Calculations on SrPdCuAsSb (P4/nmm) with MACE-MPA-0 (machine-learned potential) yield a G<sub>Hill</sub> of 22.81 GPa, an E<sub>VRH</sub> of 61.03 GPa, a second-order elastic constant C<sub>11</sub> of 88.78 GPa, a second-order elastic constant C<sub>12</sub> of 40.68 GPa, a second-order elastic constant C<sub>13</sub> of 51.55 GPa and a second-order elastic constant C<sub>33</sub> of 103.2 GPa.
With DFT (PBEsol), we obtain for Y<sub>2</sub>Zr<sub>2</sub>Se<sub>7</sub> (C2/m) a harmonic mean of the directional hole effective masses of 0.503 m₀.
Calculations on MgZrO<sub>3</sub> (P4mm) with LDA+U (remark: doubtful) yield a harmonic mean of the directional hole effective masses of 1.536 m₀.
With MS-PBEl, we obtain for NbNiGe (P4/nmm) (remark: doubtful: it includes the strain energy of another functional's geometry) a formation enthalpy of -0.53 eV/atom.
Calculations on Ni2PtSi (Pmma) with DFT (PBEsol) (remark: doubtful: the cell's symmetry or starting geometry may have kept it from a lower structure) yield an average DOS within approximately ±0.2 eV of the Fermi level of 0.621 states/eV per atom.
With DFT (PBEsol), we obtain for Cs<sub>2</sub>IrF<sub>6</sub> (Fm-3m) (under biaxial strain of +1% in the (111) plane) an average DOS within approximately ±0.2 eV of the Fermi level of 0.909 states/eV per atom, a spin polarisation of the electronic states near the Fermi level of -99.54 %, a largest on-site spin moment of 0.489 Bohr magnetons, a strain energy E<sub>s</sub> of 0.271 meV/atom and an average in-plane stress (σ<sub>xx</sub> + σ<sub>yy</sub>)/2 (tensile > 0) of 0.231 GPa.
With WC, we obtain for BaLaFeTaO<sub>6</sub> (I-4) a formation enthalpy of -2.73 eV/atom.
With HSE06+D3(BJ), we obtain for Sn<sub>5</sub>S<sub>6</sub>Te<sub>4</sub> (P3m1) a calculated bandgap of 0.00 eV.
Calculations on C<sub>12</sub>H<sub>16</sub>CdN<sub>2</sub>S<sub>8</sub> (C2/m) (+1.6% biaxial strain in (010), no Poisson relaxation) with r2SCAN+D3(BJ) yield an average electron effective mass of 1.95 m₀.
Calculations on Fe<sub>6</sub>GaIn (P4/mmm) with r2SCAN+SOC yield a magnetic moment per atom of 1.88 μ_B/atom.
With DFT (PBEsol), we obtain for TiCuAl2 (P4/mmm) (on the lattice of TiPtAl2) an average DOS within approximately ±0.2 eV of the Fermi level of 0.557 states/eV per atom, an avg. Fermi velocity v<sub>F</sub> of 4.019 10⁵ m/s, a G<sub>Hill</sub> of 62.63 GPa, an E<sub>VRH</sub> of 155.9 GPa, a second-order elastic constant C<sub>11</sub> of 169.7 GPa and a second-order elastic constant C<sub>12</sub> of 60.28 GPa.
With RPA@r2SCAN, we obtain for Ti<sub>3</sub>AlC (Pm-3m) a formation enthalpy of -0.62 eV/atom.
Calculations on Sr<sub>2</sub>CoZnO<sub>2</sub>Te<sub>2</sub> (P3m1) with r2SCAN meta-GGA yield a largest on-site spin moment of 2.413 Bohr magnetons.
Calculations on GeCO<sub>4</sub> (I-4) with HSE06 hybrid DFT yield a formation enthalpy of -1.38 eV/atom.
With r2SCAN+D3(BJ), we obtain for C<sub>2</sub>N<sub>2</sub>Te<sub>3</sub> (Pnma) (remark: doubtful) a harmonic mean of the directional hole effective masses of 0.855 m₀.
With HSE06 hybrid DFT, we obtain for Sc<sub>7</sub>P<sub>3</sub> (P6<sub>3</sub>mc) an atomic volume of 19.8 Å^3/atom.
With DFT (PBEsol), we obtain for Al5N3PAs (R3m) an atomic volume of 14.0 Å^3/atom.
Calculations on MgAg<sub>2</sub>SiTeSe<sub>3</sub> (Cm) with PBEsol0 yield a calculated bandgap of 2.11 eV.
With r2SCAN+D3(BJ), we obtain for C<sub>6</sub>H<sub>6</sub>BFO<sub>2</sub> (P2<sub>1</sub>/c) (under biaxial strain of -1% in the (010) plane) an atomic volume of 9.1 Å^3/atom. Measurements on unstrained C6H6BFO2 (P21/c) find a volume of 9.74 Å³/atom (100 K, diffraction).
Calculations on Ag<sub>2</sub>O (P4<sub>2</sub>/mnm) with DFT-LDA yield an atomic volume of 14.6 Å^3/atom. Experimentally, Ag2O (Pn-3m) has a volume of 17.50 Å³/atom (diffraction).
With PBEsol0, we obtain for ZrS<sub>2</sub> (R-3m) a calculated lowest direct band-gap energy E<sub>dir</sub> of 3.046 eV.
Calculations on Fr<sub>3</sub>RbCu<sub>4</sub> (Pmmm) with vdW-DF2 yield an atomic volume of 45.2 Å^3/atom.
With DFT (PBEsol), we obtain for TiW2Mn (P4/nmm) (-1.2% biaxial strain in the (001) plane) a calculated bandgap of 0.00 eV.
Calculations on Fe3Ir (P63/mmc) (+3% biaxial strain in the (0001) plane, other dimensions held) with PBEsol+DMFT yield a largest persistent d-electron local moment in the paramagnet of 0.630 Bohr magnetons, a maximum short-time (τ = 0) d-shell moment of 1.992 Bohr magnetons and a ratio of the quasiparticle effective mass to the band mass of 1.749.